Simulation summary

At the DFT-PBEsol level, an isolated sheet of MoTe₂ shows a valence band maximum below the vacuum level of 4.94 eV.
At the PBE+U level, BeCoCrO₄ (space group Pnma) shows a computed k-mesh bandgap (can be wider than the actual bandgap, values under 0.1 eV given as 0) of 2.56 eV.
According to DFT-PBE, HfVCo₇ (space group Cmme) has a maximum site-projected spin moment of 1.300 μ_B.
At the DFT (r2SCAN) level, Ba4PdO6 (space group R-3c) (+2.4% biaxial strain in the (10-10) plane, other dimensions held) (remark: doubtful) shows a CBM effective mass of 2.37 m_e.
According to DFT-PBE, AgCuSn2 (space group P3m1) has a density of states N(E) averaged over approximately E_F ± 0.4 eV of 0.357 states/eV per atom.
According to DFT (r2SCAN), Ag₂Au₂PF (space group P4mm) (at 10 GPa) has a density of states N(E) averaged over approximately E_F ± 0.2 eV of 0.348 states/eV per atom.
At the vdW-DF-C09 level, SnSe (space group Cmcm) ([100] axis strained uniaxially by -1.5%) shows an energy relative to the unstrained structure of 1.168 meV per atom and a uniaxial stress (+ tensile, − compressive) of -0.929 GPa.
According to DFT-PBEsol, Pb₂GeS₃ (space group P3m1) has a V/N of 23.3 Å3/atom.
According to vdW-DF-cx, AuPSSe (space group R3m) (at 3 GPa) has a V/N of 19.8 Å3/atom.
At the SCAN level, cubic PbVO₃ (remark: doubtful) shows a V/N of 11.5 Å3/atom. Experimentally, PbVO3 (P4mm) has a volume of 13.53 Å³/atom (300 K, diffraction).
At the r2SCAN+SOC level, LaOH (space group Fddd) (at 12 GPa) shows a V/N of 15.6 Å3/atom.
At the DFT-PBE level, HfZr₃O₈ (space group Amm2) ((001) in-plane biaxial strain of -1%) shows a CBM effective mass of 0.88 m_e.